V$_{2}$NbB$_{6}$ [P6/mmm] was studied in r²SCAN, where its intrinsic resistivity at 300 K equals 12.0 μΩ-cm.

In$_{2}$Ag$_{3}$Cu [P2/m] was studied in r²SCAN, where its intrinsic resistivity at 300 K equals 8.1 μΩ-cm.

Within PBEsol, YPd2AlGa2 [P-3m1] is found to have an intrinsic resistivity at 300 K of 28.0 μΩ-cm.

Within PBEsol, Pt (platinum) [Fm-3m] (+1% uniaxial strain parallel to [111]) is found to have an intrinsic resistivity at 300 K of 7.9 μΩ-cm. Experiment gives unstrained Pt (Fm-3m) a resistivity of 10.5 μΩ cm (bulk).

AgPdV$_{2}$S$_{4}$ [P-3m1] was studied in r²SCAN (remark: doubtful), where its intrinsic resistivity at 300 K equals 105.5 μΩ-cm.

Within r²SCAN, RuTa$_{3}$ [Pm-3n] (cell parameters taken from Mo$_{3}$Ru) is found to have an intrinsic resistivity at 300 K of 17.4 μΩ-cm.

CuAuScMg [F-43m] was studied in r²SCAN, where its intrinsic resistivity at 300 K equals 14.8 μΩ-cm.

Ni$_{2}$LaP$_{2}$ [I4/mmm] (external pressure of 7.5 GPa) was studied in r²SCAN, where its intrinsic resistivity at 300 K equals 22.3 μΩ-cm. Measurements on Ni2LaP2 (I4/mmm) at ambient pressure find a resistivity of 152 μΩ cm (polycrystal, 300 K, four-probe ac).